First-principles data

InGaSSe in R3m, #160 by PBE0@PBE -> calculated bandgap 1.6 eV
HfSn2GeSi2N8 in Pm, #6 by PBE0@PBE -> calculated bandgap 3.4 eV
WMoS3Se in Cm by HSE06@PBE -> calculated bandgap 1.4 eV
zinc blende GeC in F-43m, #216 by DFT (r2SCAN) -> calculated bandgap 1.9 eV
Cd2HgS2Se in P3m1, #156 by HSE06@PBE -> calculated bandgap 1.0 eV
Y4P2Se2S in P-42m, #111 by hybrid DFT (HSE06) -> calculated bandgap 0.6 eV
strontium tin titanium oxide (Sr2SnTiO6) in P4/mmm, #123 by DFT (LDA) -> calculated bandgap 1.9 eV
lithium hafnium fluoride (Li2HfF6) in P-31m, #162, (10-10) face, 17.2 Å slab by HSE06@PBE -> calculated bandgap 9.7 eV
NbSb5O6 in I4/mmm, #139 by DFT (PBE) -> calculated bandgap 0.0 eV
M'-YTaO4 in P2/c by HSE06@PBE -> calculated bandgap 5.9 eV [measured: band gap 5.1 eV (powder, absorption edge and luminescence excitation)]
AlTaCSi in R3m, #160, (11-20) face, 9.2 Å slab by revPBE -> calculated bandgap 0.0 eV
strontium zirconium titanium oxide (Sr2ZrTiO6) in I4/m, #87, (1 0 0) face, 11.1 Å slab by DFT (LDA) -> calculated bandgap 3.1 eV
wurtzite ZnS in P63mc, (10-10) surface, 13.3 Å film by DFT (PBEsol) -> calculated bandgap 2.1 eV [measured: bulk ZnS (2H, P63mc): band gap 3.91 eV (2 K, gap at Gamma)]
BaAgBi in P63/mmc, (11-20) surface, 9.8 Å film by r²SCAN+D3(BJ) -> calculated bandgap 0.6 eV
rock salt PbSe, (0 0 1) face, 15.4 Å slab by WC -> calculated bandgap 0.7 eV [measured: bulk PbSe (Fm-3m): band gap 0.27 eV (approximate)]
rutile GeO2 in P42/mnm, (100) surface, 9.0 Å film by PBE+D3(BJ) -> calculated bandgap 1.8 eV [measured: bulk GeO2 (rutile, P42/mnm): band gap 4.68 eV]